DFT results

Compound & Symmetry & System & experiment & Functional & Remark & Calculated bandgap [eV] \\
\hline
ordered Ge$_{0.25}$Si$_{0.75}$C & P3m1 & -0.5% biaxial strain in the (0001) plane & - & HSE06@PBE & - & 2.89 \\
titanium aluminum carbide 312 & P6$_{3}$/mmc & -3% biaxial strain in the (0001) plane, other dimensions held & unstrained Ti3AlC2 (MAX phase, P63/mmc): band gap = 0 eV (a metal, no gap) & DFT-LDA & - & 0.00 \\
ordered Sn$_{0.5}$Ge$_{0.5}$S & R3m & - & - & WC & doubtful & 0.34 \\
ScZnGaO$_{4}$ & R3m & - & - & r2SCAN+rVV10 & - & 2.87 \\
ordered Hf$_{0.5}$Ti$_{0.5}$O$_{2}$ & I4$_{1}$/amd & - & Hf0.5Ti0.5O2 (orthorhombic, Pbcn): optical gap = 3.42 eV (film, annealed, indirect allowed transition, XPS Hf:Ti 0.38:0.62, optical absorption) & r2SCAN0 & - & 6.42 \\
GeSi2 & Imm2 & - & - & PBE0@PBE & - & 1.65 \\
Ba$_{4}$BiAsSb$_{2}$O$_{12}$ & I4/mmm & +2% uniaxial strain along [001] & - & DFT (PBEsol) & - & 0.00 \\
NbWCP & Pmma & - & - & DFT (PBEsol) & - & 0.00 \\
TaN & P63mc & on the lattice of WN & unstrained TaN (ε, hexagonal, P-62m): band gap = 0 eV (a metal, no gap) & HSE06 hybrid DFT & doubtful: the gap is so narrow that the bands may be crossed or inverted & 0.14 \\
LiSi2N3 & Cmc21 & +1.12% shear strain between [100] and [001] & unstrained LiSi2N3 (Cmc21): band gap = 6.4 eV (powder) & PBE+D3(BJ) & - & 5.15 \\
h-BN & P63/mmc & +3% uniaxial strain along [1-100] & unstrained BN (hexagonal, P63/mmc): band gap = 5.9 eV (direct) & GW (G0W0 from PBE) & - & 4.96 \\
BaSr$_{2}$Sn$_{3}$O$_{9}$ & P4/mmm & +1.5% biaxial strain in the (001) plane & - & DFT (PBEsol) & - & 0.86 \\